Computed values

GaInBa$_2$O$_5$ (space group Cm), (001) biaxial strain, ε = -0.5% by GGA-PBEsol → m$_h$* (harmonic average over directions) 3.529 m_e, E(ε) − E(0) 0.455 meV/atom, direction-averaged in-plane stress σ$_{ip}$ (positive for tension) -0.764 GPa
Zn$_2$Lu$_3$Y$_3$N$_2$ (space group R$\bar{3}$m) by r²SCAN → cell volume per atom 20.6 Å^3/atom
Bi$_2$Ge$_2$S$_7$ (space group C2/m) by r²SCAN → cell volume per atom 26.3 Å^3/atom
C$_6$H$_5$BrN$_2$ (space group P$\bar{1}$) by optPBE-vdW (remark: doubtful) → effective mass of electrons 8.23 m_e
MoHf$_3$N$_3$ (space group R3m) by PET-MAD-S 1.6 (machine-learned potential) → elastic modulus C$_{44}$ 100.7 GPa, ν$_H$ 0.294, longitudinal sound speed in the polycrystalline material 5.146 km s⁻¹, v$_t$ (polycrystal) 2.780 km s⁻¹, Debye characteristic temperature from elastic data 397.1 K
rock-salt InN (space group Fm-3m), -2.4% biaxial strain in the (001) plane by GFN1-xTB (tight binding) (remark: without LO-TO splitting) → highest optical phonon frequency at Γ 302 cm^-1; vs experiment: InN (F-43m): highest zone-centre phonon 457 cm⁻¹ (film, Raman scattering)
AgCs$_2$GeBr$_5$Cl (space group I4mm) by GGA-PBEsol (remark: without LO-TO splitting) → highest optical phonon frequency at Γ 191 cm^-1
Cu$_4$Ti$_3$ (space group I4/mmm) by DFT-LDA (remark: doubtful: it includes the strain energy of another functional's geometry) → ΔE$_f$ -0.12 eV per atom; vs experiment: formation enthalpy -68 kJ/mol (calorimetry)
Ni$_2$CdMn (space group I4/mmm), keeping the MnCdAl$_2$ lattice by HSE → net magnetization 0.00 Bohr magnetons per atom
MoTi$_2$Ge$_6$ (space group C222), (001) biaxial strain, ε = +1% by DFT-LDA → average DOS within approximately ±0.2 eV of the Fermi level 0.318 states/eV per atom, E(ε) − E(0) 3.033 meV/atom, direction-averaged in-plane stress σ$_{ip}$ (positive for tension) 3.161 GPa
Ba3Sr2CaPd3Ag3 (space group C2), +2% biaxial strain in the (100) plane, other dimensions held by HSE → average DOS within approximately ±0.4 eV of the Fermi level 0.437 states/eV per atom, E(ε) − E(0) 5.129 meV/atom, direction-averaged in-plane stress σ$_{ip}$ (positive for tension) 1.218 GPa
Pd$_2$CoTi$_2$Si$_4$ (space group P$\bar{3}$m1) by HISS → cell volume per atom 15.1 Å^3/atom
ordered ZrSe$_{1.2}$Te$_{0.8}$ (space group P$\bar{3}$m1) by DFT-LDA → average DOS within approximately ±0.4 eV of the Fermi level 0.291 states/eV per atom
Al$_5$Ni$_4$Ta (space group P4/mmm), ε$_{biax}$ = +1.5% in the (001) plane, all other strains zero by LAK → average DOS within approximately ±0.2 eV of the Fermi level 0.408 states/eV per atom
La4AgS7 (space group C2/m), +1.2% biaxial strain in the (010) plane by r²SCAN → cell volume per atom 25.6 Å^3/atom
Be$_3$Cd$_3$S$_2$Se$_4$ (space group P3m1) by GGA-PBEsol → effective mass of electrons 0.17 m_e
Sc2CF2 (space group P-3m1) by rVV10 → min. optical phonon freq. at Γ (imag. as negative) 178.6 cm^-1
AgMnS2 (space group P63/mmc) by HSE → net magnetization 0.50 Bohr magnetons per atom
Ni$_2$Pd$_6$Fe (space group Fmmm) by BEEF-vdW → net magnetization 0.73 Bohr magnetons per atom
La$_2$SrTe$_2$F$_4$ (space group I4/mmm) by GGA-PBEsol (remark: doubtful) → ε$_∞$ (isotropic average) 6.919, zero-frequency electronic refractive index (directional average) 2.630
GaLaOSe$_2$ (space group P4/nmm) by r²SCAN → m$_h$* (harmonic average over directions) 0.507 m_e
Hg$_2$Mn$_2$MgTe$_5$ (space group Cm), ferromagnetic (010) sheets with alternating magnetization by GGA-PBEsol → maximum local spin moment 4.104 μB, total energy relative to the ferromagnetically initialized calculation -70.76 meV per Mn atom
Sn$_4$PdRhBa$_2$ (space group Amm2), (100) biaxial strain, ε = +3% by r²SCAN → E(ε) − E(0) 10.13 meV/atom, direction-averaged in-plane stress σ$_{ip}$ (positive for tension) 1.997 GPa
ScHBrI (space group P3m1) by rev-vdW-DF2 → ΔE$_f$ -1.40 eV per atom